Simulation summary

Gd<sub>2</sub>GeWO<sub>8</sub> [I-4]; r²SCAN; ΔE<sub>f</sub>: -2.92 eV/atom
NiSi64 [R-3m]; r²SCAN; ΔE<sub>f</sub>: 0.01 eV/atom
ScCoZn3 [P-1]; r²SCAN; ΔE<sub>f</sub>: -0.19 eV/atom
L21 Co<sub>2</sub>TiAl; r²SCAN; ΔE<sub>f</sub>: -0.60 eV/atom [experimental value: formation enthalpy -220 kJ/mol (powder, 298 K, high-temperature direct synthesis calorimetry)]
C<sub>13</sub>H<sub>13</sub>N<sub>5</sub>O [P-1]; r2SCAN+rVV10; ΔE<sub>f</sub>: -0.09 eV/atom
C17H18O4S [P21]; r2SCAN+rVV10; ΔE<sub>f</sub>: -0.22 eV/atom
Cu<sub>3</sub>SbSe<sub>4</sub> [Pmn2<sub>1</sub>]; r²SCAN; ΔE<sub>f</sub>: -0.22 eV/atom [experimental value: Cu3SbSe4 (I-42m): formation enthalpy -178.6 kJ/mol (powder, 298 K, EMF)]
CaNiSi [P21/c]; r²SCAN; ΔE<sub>f</sub>: -0.60 eV/atom
LaPt<sub>5</sub>Sn<sub>2</sub> [Immm]; r²SCAN; ΔE<sub>f</sub>: -0.67 eV/atom
CaCoRuO<sub>6</sub> [P312]; r2SCAN+U; ΔE<sub>f</sub>: -1.54 eV/atom
Rb<sub>2</sub>AuBr<sub>2</sub>Cl<sub>2</sub> [P-1]; r2SCAN+rVV10; ΔE<sub>f</sub>: -1.35 eV/atom
Ag<sub>3</sub>VO<sub>4</sub> [Pmn2<sub>1</sub>]; r²SCAN; ΔE<sub>f</sub>: -1.23 eV/atom
Rb2NaNpCl6 [P21/c]; r2SCAN+U; ΔE<sub>f</sub>: -2.31 eV/atom
MgNiSi<sub>2</sub>O<sub>6</sub> [Pbca]; r2SCAN+U; ΔE<sub>f</sub>: -2.76 eV/atom
Li<sub>3</sub>Tl<sub>3</sub>CdCl<sub>8</sub> [R-3m]; r2SCAN+rVV10; ΔE<sub>f</sub>: -1.58 eV/atom
Pd<sub>2</sub>GeSb [P2<sub>1</sub>/c]; r²SCAN; ΔE<sub>f</sub>: -0.38 eV/atom